- ZnSb2O3Cl2 in Pnma: r²SCAN+rVV10 mean atomic volume 18.9 Å³/atom [measured: volume 19.29 Å³/atom (298 K, diffraction)]
- LuIrP in Pnma: r²SCAN, from the optical spectrum intraband plasma frequency 3.00 eV